DFT results

NiIn2 (I4/mcm); PBEsol; formation energy from the elements: -0.2 eV per atom
AgInZrSe₃ (No. 11); HSE06; formation energy from the elements: -0.9 eV per atom
Hg₂Cd₄SeTe₅ (No. 156); MACE-MPA-0 (machine-learned potential); compression modulus: 34 GPa
ZrCuSn (No. 186); PET-OMAD-S (machine-learned potential); compression modulus: 110 GPa
SrCaBiBr (R3m); r2SCAN; formation energy from the elements: -1.6 eV per atom
KVI₃ (No. 194); r2SCAN (remark: not the ground state); lowest optical-branch frequency at the BZ center (negative for an imaginary mode): -28.52 cm^-1
ordered Zn₀.₅Hg₀.₅S (No. 156); PBE0; theoretical electronic band gap: 1.9 eV
K₂PtSb₂ (No. 63); B1WC; theoretical direct gap Eg,dir: 1.447 eV
ordered Mo₀.₆₂₅W₀.₃₇₅ (No. 123); r2SCAN; resistivity ρ at 300 K: 6 μΩ-cm
TlInZnSiTe₄ (No. 23), uniaxial strain ∥ [100]: +1.5%, transverse dimensions constant; HSE06 (remark: without LO-TO splitting); ω_max(Γ): 357 cm^-1
CaGeP2O8 (C2/m); HSE06; volume: 12 Å³ per atom [experimental value: CaGeP2O8 (C2/c): volume 11.48 Å³/atom (293 K, diffraction)]
TaV2W3 (Amm2); PBEsol; volume: 15 Å³ per atom
PtS₆F₂ (No. 12); r2SCAN+rVV10; lowest optical-branch frequency at the BZ center (negative for an imaginary mode): 61.79 cm^-1
Al₂NP (No. 31); MS2; volume: 15 Å³ per atom
RhAl2 (Cmcm); r2SCAN+SOC; volume: 14 Å³ per atom
ordered ZnTe₀.₇₅Se₀.₂₅ (No. 38); BEEF-vdW; lowest optical-branch frequency at the BZ center (negative for an imaginary mode): -25.28 cm^-1